Simulation summary

We ran RPBE on WTiC2(11-20) [No. 187] (7.2 Å slab) (remark: doubtful: the k-mesh, or the interpolation on it, may be too coarse) and found that its mean density of states in a window of roughly ±0.2 eV centred on EF is 0.524 states/eV per atom.
When PtAg(11-20) [No. 187] (8.4 Å slab) is calculated with DFT-PBE, the mean density of states in a window of roughly ±0.2 eV centred on EF is 0.662 states/eV per atom.
When CeRuPO(100) [No. 129] (7.9 Å slab) is calculated with CHGNet 0.3.0 (machine-learned potential), the surface energy per unit area is 0.83 J/m^2.
We ran DFT (r2SCAN) on CsCo2As2 [No. 139] and found that its lattice parameter a is 3.780 Å and its lattice constant c is 15.07 Å.
When SrAl2Si2 [No. 164] is calculated with DFT-PBE, the mean density of states in a window of roughly ±0.4 eV centred on EF is 0.145 states/eV per atom.
We ran PBE+D3(BJ) on a neutral B vacancy in BP [Imm2] (under -1.2% of biaxial strain in the (110) plane, 32-atom cell) (remark: doubtful: the moment doesn't fit the electron count, so bands are partly filled on this k-mesh) and found that its M_tot per cell is 1.566 μB and its largest on-site spin moment is 0.156 μB.
We ran DFT (LDA) on a neutral Hf-on-Ti antisite in CuHfTiSb3 [Pmm2] (24-atom cell, from the pure elements) (remark: doubtful: it includes the strain energy of another functional's geometry) and found that its E_f is -0.16 eV.
We ran DFT-PBE on ordered chalcopyrite ZnSnP2(110) (6.0 Å slab) and found that its valence band maximum below the vacuum level is 5.14 eV. Measurements on ZnSnP2 (I-42d) find an ionisation energy of 5.2 eV.
When neutral antisite K on the Rb sublattice in rhombohedral KO₃RbSn₂ [R3̄m, rhombohedral] (under +1% of biaxial strain in the (0001) plane (on the ordered crystal's own axes), 28-atom cell, from the pure elements) is calculated with RPBE (remark: doubtful: it includes the strain energy of another functional's geometry), the E_f is -0.22 eV.
When TiTaSi4 [No. 22] is calculated with vdW-DF-cx, the mean density of states in a window of roughly ±0.4 eV centred on EF is 0.280 states/eV per atom.
We ran rSCAN on zinc blende MgSe(110) (10.5 Å slab) and found that its valence band maximum below the vacuum level is 6.43 eV.
When Cd12S9TeSe2 [No. 157] is calculated with PET-OMat-S (machine-learned potential), the VRH shear modulus G is 16.35 GPa, the VRH Young's modulus is 44.17 GPa, the maximum zone-centre vibrational frequency of the computational cell is 275.4 1/cm, the E_mix (ref. Cd4S3Se and Cd4S3Te, both P3m1) is -0.437 meV atom⁻¹, the νH is 0.351 and the longitudinal acoustic velocity (polycrystalline average) is 3.837 km/s.
We ran DFT (LDA) on a 2D form of Sn2AsBr [No. 31] (2-layer-thick film) and found that its computed lowest direct band-gap energy E_dir is 0.799 eV.
We ran RPBE on a substitutional N impurity at the C site (N_C) (site 2 of 5) in SiC [No. 156] (1-in-20 replacement) (remark: doubtful: it includes the strain energy of another functional's geometry) and found that its substitution energy is -0.12 eV.
When Sc5AlN6 [P2/m] is calculated with DFT (r2SCAN), the orientationally averaged effective hole mass (harmonic average) is 0.373 m0.
When ordered Hf0.5Zr0.5O2(110) [No. 88] (3.5 Å slab) is calculated with DFT (LDA), the computed lowest direct band-gap energy E_dir is 3.665 eV.
When a neutral Cu interstitial in tetragonal CsAuCl3 perovskite [I4/mmm] (30-atom cell, from the pure elements) is calculated with DFT (r2SCAN) (remark: doubtful: it includes the strain energy of another functional's geometry), the E_f is 0.73 eV.
We ran PET-OMAD-S+D3(BJ) (machine-learned potential) on ordered Hg0.5Zn0.5S [No. 3] and found that its VRH shear modulus G is 26.20 GPa, its VRH Young's modulus is 70.48 GPa and its νH is 0.345.
We ran DFT-PBEsol on a (010) film of NaO2 (about 8 Å thick, with S for the outermost O) and found that its workfunction is 4.84 eV.
We ran DFT-PBEsol on a substitutional Cd impurity at the Al site (Cd_Al) in AgAlO2 [No. 194] (1-in-8 replacement) and found that its M_tot per cell is 0.996 μB and its largest on-site spin moment is 0.099 μB.
When MgZnSi2N4 [Pc] is calculated with PET-MAD-S 1.6 (machine-learned potential), the V/N is 10.4 A^3/atom.
We ran optB88-vdW on ordered Ge0.75Si0.25(11-20) [No. 156] (d_slab = 8.0 Å, hydrogen termination) and found that its conduction band minimum below the vacuum level is 3.53 eV.
When a neutral Rb vacancy (V_Rb) in Rb2SnF6 [No. 147] (27-atom supercell, elemental reference states) is calculated with DFT-PBE, the E_f is 6.91 eV.
We ran DFT-PBE on a substitutional Ge impurity at the P site (Ge_P) (next to 3 Al and 1 Ga) in Ga2AlP2As [No. 156] (1-in-8 replacement) (remark: doubtful) and found that its M_tot per cell is 0.048 μB and its largest on-site spin moment is 0.009 μB.
When ordered Si0.5Ge0.5O2(100) [No. 65] (6.1 Å slab) is calculated with optB88-vdW, the computed lowest direct band-gap energy E_dir is 2.882 eV.
We ran hybrid DFT (HSE06) on ordered Cs0.5Rb0.5H [No. 166] and found that its computed E_gap is 3.34 eV.
We ran DFT-PBE on a substitutional Br impurity at the Se site (Br_Se) (site 4 of 4) in Pt3S2Se4 [No. 156] (x_Br = 25%) and found that its mean density of states in a window of roughly ±0.4 eV centred on EF is 0.435 states/eV per atom.
When a substitutional Al impurity at the Mg site (Al_Mg) in parascandolaite (KMgF3) (1-in-7 replacement) is calculated with DFT (r2SCAN), the computed largest eigenvalue gap in the neighborhood of the Fermi level is 7.529 eV and the computed energy gap between occupied and unoccupied states is 0.000 eV.
When rock salt ZrN is calculated with MS2, the mean density of states in a window of roughly ±0.4 eV centred on EF is 0.323 states/eV per atom.
We ran MACE-MPA-0 (machine-learned potential) on a substitutional Ca impurity at the Sc site (Ca_Sc) in Y2ScInN4 [No. 166] (1-in-4 replacement) and found that its substitution energy is 2.11 eV.
We ran PET-OMat-S (machine-learned potential) on Cd8TeS3Se4 [No. 160] and found that its bulk modulus B is 45 GPa.
When Sr2CuO3(001) [No. 71] (6.3 Å slab) is calculated with DFT-PBE (remark: doubtful: it includes the strain energy of another functional's geometry), the surface energy per unit area is 0.53 J/m^2.